Q: What does r2SCANh give for Ca7PtGa16Se16S16 (space group P2)?
A: The average volume per atom is 23.9 Å3/atom.

Q: What does r²SCAN give for Hf5KN8Ta2 (space group #187)?
A: The average volume per atom is 12.0 Å3/atom.

Q: What does PBE0 give for LaO6Sc2Y (space group #26)?
A: The average volume per atom is 12.7 Å3/atom.

Q: What does r²SCAN give for MoO3 (space group #185)?
A: The average volume per atom is 15.3 Å3/atom.
Measurements on MoO3 (Pnma) find a volume of 12.69 Å³/atom (diffraction).

Task: estimate the r²SCAN result for Ag3Ni2O6 (space group #193).
Answer: average volume per atom 11.6 Å3/atom

Task: estimate the r2SCAN+rVV10 result for Bi7Se11 (space group #166).
Answer: average volume per atom 29.0 Å3/atom

Task: estimate the r2SCAN+rVV10 result for In5Se (space group #12).
Answer: average volume per atom 26.8 Å3/atom

Task: estimate the r²SCAN result for Ti2Ge3Si (space group Pmma).
Answer: average volume per atom 15.6 Å3/atom

Task: estimate the r2SCAN+U result for TiOsCl6 (space group Fdd2).
Answer: average volume per atom 22.0 Å3/atom

Q: What does rev-vdW-DF2 give for PbS4Sr (space group #125)?
A: The average volume per atom is 23.7 Å3/atom.

Q: What does HSE give for GaIn3O6 (space group #146)?
A: The average volume per atom is 11.8 Å3/atom.

Q: What does HSE06+D3 give for AlGaO6Sc2 (space group #14)?
A: The average volume per atom is 9.4 Å3/atom.

Task: estimate the r2SCAN+U result for CaFeO24P6Sb2V (space group #146).
Answer: average volume per atom 12.7 Å3/atom

Task: estimate the r2SCAN+rVV10 result for Al6C9Sb2Zr6 (space group #166).
Answer: average volume per atom 14.2 Å3/atom

Q: What does r2SCAN+rVV10 give for CuPt2 (space group #12)?
A: The average volume per atom is 14.0 Å3/atom.

Q: What does r2SCAN+rVV10 give for BiCs5O3W (space group #36)?
A: The average volume per atom is 41.6 Å3/atom.

Q: What does rev-vdW-DF2 give for As2Sn2Sr (space group #166)?
A: The average volume per atom is 28.1 Å3/atom.
Experimentally, As2Sn2Sr (R-3m) has a volume of 27.27 Å³/atom (diffraction).

Task: estimate the r2SCAN+rVV10 result for Ga4S3Se (space group #194).
Answer: average volume per atom 22.4 Å3/atom

Q: What does r²SCAN give for Hf3PbB5 (space group R-3m)?
A: The average volume per atom is 12.8 Å3/atom.

Q: What does r²SCAN give for OV3 (space group #136)?
A: The average volume per atom is 11.6 Å3/atom.

Task: estimate the r2SCAN+rVV10 result for GeSi2Sn (space group #122).
Answer: average volume per atom 23.9 Å3/atom

Task: estimate the r2SCAN+rVV10 result for KLi2O2Rb (space group #129).
Answer: average volume per atom 13.8 Å3/atom

Q: What does r²SCAN give for Al3BC3 (space group #194)?
A: The average volume per atom is 11.4 Å3/atom.

Task: estimate the r2SCAN+rVV10 result for Ra2N (space group P63mc).
Answer: average volume per atom 38.1 Å3/atom

Q: What does r²SCAN give for Ba7In4KNb4O24 (space group #215)?
A: The average volume per atom is 14.3 Å3/atom.

Task: estimate the r²SCAN result for KSbTe3O12·H2O (space group #1).
Answer: average volume per atom 12.9 Å3/atom

Q: What does r2SCAN+U give for CuLa8Ni3O16 (space group #12)?
A: The average volume per atom is 13.7 Å3/atom.

Q: What does r²SCAN give for BC13Cs2Ni3Te4 (space group #174)?
A: The average volume per atom is 19.1 Å3/atom.

Q: What does r2SCAN+rVV10 give for Ga7Ge3K3 (space group #129)?
A: The average volume per atom is 22.2 Å3/atom.

Q: What does HSE give for BiCrO3 (space group #62)?
A: The average volume per atom is 11.5 Å3/atom.
In experiments on BiCrO3 (C2/c), the volume is 11.77 Å³/atom (80 K, diffraction).

Q: What does GGA-PBEsol give for LaAg2VO5 (space group I4/mcm)?
A: The average volume per atom is 14.2 Å3/atom.

Q: What does r²SCAN give for Zr6CuAu2 (space group Fmmm)?
A: The average volume per atom is 20.6 Å3/atom.